Computed values

With CHGNet 0.3.0 (machine-learned potential), we obtain for Cd2K2STeSe in No. 8 (-0.75% biaxial strain in the (001) plane) a volume per atom of 33.3 Å³/atom.

With PET-OMAD-S (machine-learned potential), we obtain for Hg3SnCd2Te6 in No. 8 (at 4 GPa) a volume per atom of 25.8 Å³/atom.

With r2SCAN+D3(BJ), we obtain for SbAs5S3Se6 in No. 8 (-1.5% uniaxial strain along [100]) a volume per atom of 22.9 Å³/atom.

With HSE06, we obtain for CuAuK2Se2 in No. 12 (-0.75% biaxial strain in the (010) plane) a volume per atom of 32.1 Å³/atom.

With PBEsol, we obtain for Mn7Ir in No. 225 (+1% uniaxial strain along [001]) a volume per atom of 10.9 Å³/atom.

Calculations on InScZn3Se6 in No. 146 with HSE06 yield a volume per atom of 26.1 Å³/atom.

With r2SCAN+D3(BJ), we obtain for MgIn2S4 in P63mc (+1% uniaxial strain along [1-100]) a volume per atom of 23.3 Å³/atom. Experiment gives unstrained MgIn2S4 (Fd-3m) a volume of 21.80 Å³/atom (diffraction).

Calculations on InPdV2Nb2 in No. 35 (-1.6% uniaxial strain along [010]) with PBEsol yield a volume per atom of 15.8 Å³/atom.